Computed values

At the PET-OMat-S+D3(BJ) (machine-learned potential) level, body-centered tetragonal zinc oxide shows a volume per atom of 12.7 Å³ per atom. In the lab, ZnO (P63mc) shows a volume of 11.80 Å³/atom (diffraction). According to HSE, Pb2SnTiO6 in I4/m has a calculated band gap Eg of 3.54 eV.